Computed values

monoclinic Be₂Cd₃SeS₄ in #8 by HSE06 => computed direct gap Eg,dir 2.753 eV
BeCu2SiS4 in I-42m, +2% biaxial strain in the (100) plane by HSE06 => computed direct gap Eg,dir 2.804 eV
tetragonal RbKSe in #131 by PBEsol => computed direct gap Eg,dir 1.915 eV
Ca3S2Te in P-3m1, -0.75% biaxial strain in the (0001) plane by r2SCAN+D4 => computed direct gap Eg,dir 2.391 eV
CsScBiH in P3m1 by SCAN0 => computed direct gap Eg,dir 3.276 eV
zinc-blende boron phosphide in #216 by GW (G₀W₀@HSE06) => computed direct gap Eg,dir 4.718 eV [experiment: BP (F-43m): smallest direct gap 4.25 eV (film, photo- and electroreflectance)]
tetragonal MgCdSn₂Sb₄ in #82 by HISS => computed direct gap Eg,dir 0.957 eV, hole conductivity effective mass (directional harmonic mean) 0.138 m_e
B3 magnesium selenide, +2.4% biaxial strain in the (001) plane, other dimensions held by WC => computed direct gap Eg,dir 2.382 eV [experiment: unstrained MgSe (zincblende, F-43m): band gap 4.0 eV]
RbBe4As3 in P4/mmm, on the lattice of KBe4As3 by PBEsol0 => computed direct gap Eg,dir 2.067 eV
trigonal MgCdSSe in #156 by M05-2X => computed direct gap Eg,dir 4.479 eV
tetragonal HfZrGe₂O₈ in #119, -1.5% biaxial strain in the (100) plane by ωB97X => computed direct gap Eg,dir 11.77 eV
Sc2GaAlN4 in P4/mmm, +2.4% biaxial strain in the (001) plane by HLE16 => computed direct gap Eg,dir 0.942 eV